| formula | space group | case | functional | remark | result | expt. |
|---|---|---|---|---|---|---|
| silicon dioxide | Cc | - | DFT (PBEsol) | - | formation energy -2.85 eV/atom | formation enthalpy -907.4 kJ/mol (298.15 K, assessed thermochemical data) |
| CaPbC4N4S4 | C2 | - | BEEF-vdW | - | volume 19.6 Å³ per atom | - |
| BeZnSeTe | Pmm2 | +3.6% uniaxial strain along [001] | DFT (r2SCAN) | - | strain energy per atom 6.161 meV atom⁻¹; uniaxial tensile stress (negative in compression) 2.499 GPa | - |
| Al3PAs2 | I-4m2 | - | DFT (r2SCAN) | - | unit-cell parameter a 3.967 angstrom; lattice constant c 16.81 angstrom; crystallographic density Dx 3.287 g/cm3; avg. NN distance rNN 2.419 angstrom; shortest bond length from P to its first coordination sphere 2.392 angstrom; maximum distance from P to its first-shell neighbors 2.392 angstrom | - |
| TlIn3H4Se4 | P1 | - | HISS | - | calculated band gap Eg 2.11 eV | - |
| TiWGe2Si2 | C2 | - | MACE-MPA-0 (machine-learned potential) | - | B0 175 GPa | - |
| Cs3RbPb4Br12 | Pm | - | MACE-MPA-0 (machine-learned potential) | - | volume 40.2 Å³ per atom | - |
| V2WMo | Fm-3m | - | RPA@r2SCAN | - | formation energy -0.06 eV/atom | - |
| platinum ditelluride | Pnnm | - | optB86b-vdW | - | DOS within ~0.2 eV of EF 0.642 states/eV per atom | - |
| L12 TiIr3 | - | - | CHGNet 0.3.0 (machine-learned potential) | - | lowest optical-branch frequency at the BZ center (negative for an imaginary mode) 54.60 cm-1 | - |
| SnMg3SeTe3 | Pmm2 | - | SevenNet-l3i5 (machine-learned potential) | doubtful: the cell is unstable against strain in DFT | B0 31 GPa | - |
| VMo2S3Se3 | P3m1 | - | rVV10 | - | spin polarization near EF -9.31 %; polycrystalline shear modulus in the Voigt-Reuss-Hill approximation 29.27 GPa; E_VRH 72.55 GPa; stiffness matrix element C11 140.7 GPa; stiffness matrix element C12 12.98 GPa; stiffness matrix element C13 25.56 GPa | - |
| Si2GeP4 | Imma | - | DFT (PBEsol) | - | calculated band gap Eg 0.00 eV | - |
| ZrNiGe | P-62m | - | LAK | - | calculated band gap Eg 0.00 eV | - |
| LaSc5O9 | Cm | ε_[010] = -2.4%, uniaxial | DFT (PBEsol) | - | static k value 22.6 | - |
| BeHgCdSe3 | Imm2 | - | DFT (r2SCAN) | - | lowest optical-branch frequency at the BZ center (negative for an imaginary mode) 21.31 cm-1 | - |
| Cu2CdHfSe2Te2 | Fmm2 | +0.5% biaxial strain in the (001) plane | DFT (PBEsol) | - | lowest optical-branch frequency at the BZ center (negative for an imaginary mode) 35.03 cm-1 | - |
| cuprous nitride | Pm-3m | ε_[111] = +3%, uniaxial | OFR2 | - | strain energy per atom 1.915 meV atom⁻¹; uniaxial tensile stress (negative in compression) 1.649 GPa | - |
| InPS3Se | P1 | - | PBEsol+D3(BJ) | doubtful: it includes the strain energy of another functional's geometry | formation energy -0.39 eV/atom | - |
| AgBrCl | P21/m | +2% uniaxial strain along [010] | HSE06+D3(BJ) | - | DOS within ~0.2 eV of EF 0.531 states/eV per atom; strain energy per atom 1.377 meV atom⁻¹; uniaxial tensile stress (negative in compression) 0.844 GPa | - |
| AlGa4P4Sb | R3m | - | DFT (PBEsol) | - | formation energy -0.33 eV/atom | - |
| Sr2HfO4 | Pbam | - | PET-OMat-S (machine-learned potential) | - | volume 15.1 Å³ per atom | - |
| SiGe | P-6m2 | - | WC | - | calculated Eg^dir 0.454 eV | - |
| cobalt digermanide | Fm-3m | - | DFT (r2SCAN) | - | λep 0.544; electron mean free path at room temperature 5.654 nm | - |